First-principles data

- HfNb2TiC4 (space group C2/m), (010) surface, 6.3 Å film: r2SCAN meta-GGA DOS within ~0.2 eV of E_F 0.458 states/eV per atom
- Cu3Au-type LiAu₃, (111) facet, d_slab = 6.9 Å: SevenNet-l3i5 (machine-learned potential) surface energy γ 0.59 J m⁻²
- Ga₂CO (space group #156), (112̄0) facet, d_slab = 5.0 Å: GGA-PBE surface energy γ 1.18 J m⁻²
- Cd2TiSnO6 (space group R3): GGA-PBEsol cell length a 5.372 Å, lattice parameter c 14.84 Å, mass per unit volume 6.546 g/cm3, ⟨d_NN⟩ 2.021 Å, mean bond length at the Cd site for 6-fold coordination 2.327 Å
- cubic SrF2 (space group Fm-3m), (311) surface, 8.8 Å film: HSE06@PBE computed VBM–CBM gap 7.07 eV
- AlIn3P2As2 (space group Fmm2): r2SCAN meta-GGA CBM effective mass 0.09 m₀
- CdHgAsI (space group #160): vdW-DF-cx (remark: doubtful: it includes the strain energy of another functional's geometry) formation energy per atom -0.27 eV/atom
- HfTaN₂ (space group #187), (112̄0) facet, d_slab = 6.0 Å: DFT-LDA ⟨d_NN⟩ 2.072 Å, separation of the film's two opposite outermost atomic planes 4.464 Å, separation of the closest pair of atoms 1.988 Å
- CsRbZn₂Br₆ (space group #187): GGA-PBE CsZnBr₃–RbZnBr₃ mixing energy (P63/mmc endmembers as reference) 1.040 meV per atom
- tin dioxide (space group #164): PBE+rVV10L computed minimum direct band gap 1.755 eV [measured: SnO2 (rutile, P42/mnm): band gap 3.8 eV (powder, UV-vis-NIR diffuse reflectance)]
- Hf₂ZrS₆ (space group #162), sheet, 1 monolayer: PBE+D3(BJ) ⟨d_NN⟩ 2.543 Å, out-of-plane distance between the outermost atoms 2.913 Å, cell length a 6.273 Å
- Sr₄Au₄AsPBi₂ (space group #44), neutral P on the Au site (P_Au) (next to 2 As and 1 P), 24-site supercell, all Δμ = 0 relative to the elemental phases: GGA-PBEsol (remark: doubtful) ΔE_f 0.88 eV
- rock-salt TiN (space group Fm-3m), neutral N interstitial, 32-atom cell, Ti-rich: GGA-PBE ΔE_f 8.21 eV
- ilmenite cadmium metastannate (space group #148), (112̄0) facet, d_slab = 8.2 Å: GGA-PBEsol valence band maximum below the vacuum level 6.89 eV
- ordered IrIn₁.₂₅Ga₀.₇₅ (space group #215), Ga-site Sn (Sn_Ga), 1 out of 6: vdW-DF-C09 (remark: doubtful: it includes the strain energy of another functional's geometry) energy of substitution 0.00 eV
- Li2AuGa (space group F-43m), (110) surface, 6.5 Å film: r2SCAN+SOC DOS within ~0.2 eV of E_F 0.387 states/eV per atom
- rock-salt PbSe (space group Fm-3m), Cl substituting for Se, 1 in 16: PET-MAD-S 1.6 (machine-learned potential) energy of substitution -0.32 eV
- tausonite (strontium titanate), neutral Sr-site vacancy (V_Sr), 40-site supercell, all Δμ = 0 relative to the elemental phases: GGA-PBEsol (remark: doubtful) ΔE_f 8.72 eV
- AuFeTe₂ (space group #164), (101̄0) facet, d_slab = 14.3 Å: PW91 (remark: doubtful) E_vac − E_F 4.61 eV
- CdZn₂Te₃ (space group #156), Zn-site Au (Au_Zn) (site 1 of 2), 1 out of 8: r2SCAN+rVV10 energy of substitution 1.58 eV
- GeSn₂N₄ (space group #11), (010) facet, d_slab = 8.3 Å: SevenNet-l3i5 (machine-learned potential) surface energy γ 1.44 J m⁻²
- B2 iron rhodium, (110) facet, d_slab = 12.8 Å: optB88-vdW net magnetization 2.11 μB per atom
- wurtzite cadmium sulfide (space group #186), (112̄0) facet, d_slab = 12.6 Å: GGA-PBE electron affinity χ 4.45 eV [measured: CdS (P63mc): electron affinity 4.5 eV (approximate value)]
- WSiGe (space group #59), (010) facet, d_slab = 4.0 Å: r2SCAN meta-GGA DOS within ~0.2 eV of E_F 1.043 states/eV per atom
- CsRb₂TaO₈ (space group #121): DFT-LDA (remark: doubtful) orientationally averaged effective hole mass (harmonic average) 3.833 m₀
- K₂PtSi₂ (space group #164), (112̄0) facet, d_slab = 8.6 Å: r2SCAN meta-GGA ⟨d_NN⟩ 2.639 Å, separation of the film's two opposite outermost atomic planes 5.963 Å, separation of the closest pair of atoms 2.127 Å
- BiSb₃SeTe₅ (space group #8), sheet, 1 monolayer: PBE+D3(BJ) ⟨d_NN⟩ 2.966 Å, out-of-plane distance between the outermost atoms 7.513 Å, cell length a 4.223 Å, b-axis lattice constant 7.323 Å
- Sr₂CuO₄, (001) film, approximately 12 Å thick, indexed in the ordered unit cell, with Pb on the outermost Sr sites: GGA-PBEsol (remark: doubtful) DOS within ~0.2 eV of E_F 0.341 states/eV per atom
- wurtzite aluminum nitride, (101̄0) facet, d_slab = 16.2 Å: revTPSS (remark: doubtful: it includes the strain energy of another functional's geometry) surface energy γ 2.31 J m⁻²
- Sr2SnRuO6 (space group I4/m): SevenNet-0 (machine-learned potential) (remark: not the ground state) formation energy per atom -1.98 eV/atom
- 1T-platinum diselenide, Se-site Bi (Bi_Se), 1 out of 18: PBE+D3(BJ) energy of substitution 0.29 eV
- fcc nickel hydride: GGA-PBE (remark: doubtful: it includes the strain energy of another functional's geometry) formation energy per atom -0.09 eV/atom [measured: formation enthalpy -4.4 kJ/mol]